Calculated properties

Within r²SCAN, W3TeS5 (Pnma) is found to have a ρ of 7.44 g/cm3, an energy above the convex hull of competing phases of 15 meV atom⁻¹ and an atomisation energy per atom of 5.30 eV/atom. WV$_{2}$O$_{6}$ (P4$_{2}$/mnm) was studied in r²SCAN+U, where its maximum atomic magnetic moment μ$_{max}$ equals 1.51 μ_B, its spontaneous magnetization equals 0.00 T and its energy of the lowest non-ferromagnetic order relative to the ferromagnetic state equals -20 meV per magnetic atom. In the lab, it shows an ordered moment of 0.9 μB (for V, neutron powder diffraction). CuMn2AlO6 (P1) was studied in r²SCAN+U, where its calculated band-gap energy equals 0.71 eV. CuNa$_{4}$Cl$_{5}$ (C2/m) was studied in HSE, where its calculated band-gap energy equals 4.70 eV.